First-principles data

| Compound | Space group | System | experimental value | Theory | Remark | Result |
|---|---|---|---|---|---|---|
| monoclinic V2ReS3Se3 | Cm | - | - | rVV10 | - | density of states within about 0.2 eV of the Fermi level 0.280 states/eV per atom; spin polarisation near the Fermi level -49.07 %; largest spin moment on one atom 0.501 μB |
| Fe6In2SnPb3 | Imm2 | at 6 GPa | - | HSE06 | not the ground state | density of states within about 0.4 eV of the Fermi level 0.327 states/eV per atom; spin polarisation near the Fermi level -8.16 %; largest spin moment on one atom 2.897 μB |
| orthorhombic Cd3STe2 | Imm2 | -1% biaxial strain in the (001) plane | - | SOGGA | - | electron effective mass 0.07 electron masses |
| orthorhombic Cs2MgZnAg2S4 | C222 | - | - | r2SCAN | - | volume 27.0 Å³ per atom |
| orthorhombic Rb2GeSb2 | Ibam | - | - | DD-RSH-CAM | - | theoretical band gap 1.25 eV |
| trigonal SrNi2O6 (strontium nickel oxide) | P-31m | on the lattice of SrPt2O6 | - | PBEsol | - | transverse speed of sound in a polycrystal 2.794 km/s; elastic Debye temperature 382.3 K |
| Sr2CoGe | R3m | +2% uniaxial strain along [0001] | - | r2SCAN | doubtful | mean Fermi velocity 3.010 10⁵ m/s |
| monoclinic Mg4ZnSeTe4 | Cm | - | - | LDA | - | theoretical band gap 1.91 eV |
| La5As4Sb | I4/mmm | +1.5% biaxial strain in the (001) plane, other dimensions held | - | SCAN | - | density of states within about 0.2 eV of the Fermi level 0.051 states/eV per atom |
| orthorhombic PtCuF4 (platinum copper fluoride) | Immm | -1.5% uniaxial strain along [100] | - | PBEsol+DMFT | - | largest lasting moment of a d shell in the paramagnet 0.957 μB; largest instantaneous moment of a d shell 0.994 μB |
| stannite-type Cu2ZnGeSe4 | - | -1% biaxial strain in the (100) plane | unstrained Cu2ZnGeSe4 (I-42m): volume 21.73 Å³/atom (diffraction) | LDA | - | volume 20.8 Å³ per atom |
| tetragonal ordered In2.5Ga0.5Te4 | I-4 | at 1 GPa | - | LDA | - | density of states within about 0.4 eV of the Fermi level 0.290 states/eV per atom |
| orthorhombic Ni3Co2 intermetallic | Cmmm | - | - | PBEsol | - | formation energy 0.09 eV per atom |
| CoIrAgCu | Pmm2 | - | - | r2SCAN | - | density of states within about 0.2 eV of the Fermi level 0.612 states/eV per atom; mean Fermi velocity 4.561 10⁵ m/s; spin polarisation near the Fermi level -23.25 %; shear modulus (Hill average) 52.09 GPa; Young's modulus (Hill average) 142.5 GPa; largest spin moment on one atom 2.100 μB |
| trigonal Na2ThAs2 (sodium thorium arsenide) | P-3m1 | - | - | r2SCAN | - | formation energy -1.06 eV per atom |
| monoclinic Pd2Cu2Sn intermetallic | C2/m | +3% biaxial strain in the (001) plane | - | r2SCAN | - | reflectance at 589 nm 55.66 %; refractive index at 589 nm 1.702; extinction coefficient at 589 nm 2.837; refractive index at 193 nm 1.502; extinction coefficient at 193 nm 1.795 |
| monoclinic Ca3Bi3As2PS3 | Cm | - | - | PBEsol | - | formation energy -0.95 eV per atom |
| cubic TiCo4Cu intermetallic | F-43m | - | - | MACE-MPA-0 (machine-learned potential) | - | shear modulus (Hill average) 75.23 GPa; Young's modulus (Hill average) 199.9 GPa; elastic constant C11 271.7 GPa; elastic constant C12 155.3 GPa; elastic constant C44 89.32 GPa; Poisson's ratio (Hill average) 0.328 |
| rhombohedral Hf2ReMn3 intermetallic | R-3m | - | - | r²SCAN+SOC | doubtful | density of states within about 0.2 eV of the Fermi level 0.540 states/eV per atom; largest spin moment on one atom 2.162 μB; largest orbital moment on one atom, in size 0.080 μB |
| NaAg3ZrSe2S2 | Cmm2 | - | - | r2SCAN | - | median energy of the optical transitions 5.279 eV |
| WMoO6 | - | sheet, +1.6% biaxial strain in its plane | - | LDA | doubtful | ionization energy 8.36 eV |
| orthorhombic HfVMo2N2 (hafnium vanadium molybdenum nitride) | Amm2 | - | - | r²SCAN+SOC | - | theoretical band gap 0.00 eV |
| monoclinic C6H8N2O2 | P2_1/c | at 1.5 GPa | - | PET-OMat-S+D3(BJ) (machine-learned potential) | without LO-TO splitting | highest zone-center phonon 3141 cm⁻¹ |
| tetragonal KAlSe2 (potassium aluminum selenide) | I4/mcm | -2.4% biaxial strain in the (001) plane | - | r2SCAN | - | volume 25.1 Å³ per atom |
| tetragonal TiTaO4 (titanium tantalum oxide) | I-4m2 | +1.6% biaxial strain in the (001) plane | - | LDA | - | magnetic moment 0.12 μB per atom |
| tetragonal YFeTl5 intermetallic | I4/mmm | - | - | HSE06 | - | formation energy -0.02 eV per atom |
| orthorhombic Pt5Zn3 intermetallic | Cmmm | +2% uniaxial strain along [001] | - | r2SCAN | - | theoretical band gap 0.00 eV |
| trigonal ordered Mg0.25Zn0.75Te | P3m1 | - | - | vdW-DF-cx | - | formation energy -0.41 eV per atom |
| AgAuGa2Te8 | P-1 | - | - | r2SCAN | - | density of states within about 0.4 eV of the Fermi level 0.478 states/eV per atom |
| H-type La2Si2O7 | P-1 | +0.8% uniaxial strain along [010] | - | PBEsol | - | static dielectric constant 15.2 |
| orthorhombic Ta2Co2AlAs (tantalum cobalt aluminum arsenide) | Fdd2 | - | - | HSE06 | - | volume 15.0 Å³ per atom |
| PbTaNO2 | Imma | - | - | HSE06 | - | volume 13.3 Å³ per atom |